[PBEsol] NaLi2AgI4 (I-42m), -1.5% uniaxial strain along [110]: V/N = 34.8 Å^3/atom
[r²SCAN+SOC] Ta6C5 (C2/m): V/N = 11.9 Å^3/atom
[r²SCAN] Sr2LuBiO6 (C2/m): V/N = 14.6 Å^3/atom
[WC] CdHgSTe (Pmm2), biaxial ε∥ = +1.6%, (001) plane: V/N = 30.2 Å^3/atom
[OFR2] Sr2MgCu (P4mm): V/N = 30.7 Å^3/atom
[WC] Ga₂NiZr₆ (P-62m), external pressure of 6 GPa: V/N = 18.5 Å^3/atom
[PET-MAD-S 1.6 (machine-learned potential)] InLa₂N₄Sc (P4/mmm): V/N = 15.5 Å^3/atom
[PBEsol] NbVRuC (P-6m2): V/N = 12.3 Å^3/atom
[r²SCAN] AgHg₂InS₄ (I-42m): V/N = 25.3 Å^3/atom
[HSE06] PPd₂SiSr (I4mm): V/N = 17.9 Å^3/atom
[PET-MAD-S 1.6 (machine-learned potential)] geversite (PtSb₂): V/N = 23.1 Å^3/atom [lab value: volume = 22.28 Å³/atom (diffraction)]
[HSE03] CdInRh (Imma): V/N = 21.0 Å^3/atom
[r²SCAN+D3(BJ)] MoS₅TeV₂ (P3m1): V/N = 18.7 Å^3/atom
[MACE-MPA-0 (machine-learned potential)] Hg₂MgPbTe₄ (I-4): V/N = 39.5 Å^3/atom
[BEEF-vdW] NaSe (P-1): V/N = 29.3 Å^3/atom
[BEEF-vdW] CoSiTi (P4/nmm), external pressure of 15 GPa: V/N = 12.4 Å^3/atom